Simulation summary

LiPb in Fd-3m; optB86b-vdW; V/N: 25.3 A^3/atom; vs measured: LiPb (R-3m): volume = 22.21 Å³/atom (diffraction)
LiAl3 in I4/mmm; MACE-MPA-0 (machine-learned potential); polycrystalline shear modulus in the Voigt-Reuss-Hill approximation: 26.42 GPa; Hill Young's modulus E$_H$: 69.21 GPa; C$_{11}$: 96.66 GPa; C$_{12}$: 40.89 GPa; C$_{13}$: 44.25 GPa; C$_{33}$: 94.47 GPa
AgBiO3 in R-3, +3.6% uniaxial strain along [0001]; DFT (PBEsol); density of states within about 0.2 eV of the Fermi energy: 0.730 states/eV per atom; ΔE vs. the undeformed cell: 2.783 meV/atom; uniaxial stress (tension positive): 1.803 GPa
AlIn2GaO6 in R3; vdW-DF-cx (remark: doubtful: it includes the strain energy of another functional's geometry); E$_{form}$: -2.21 eV/atom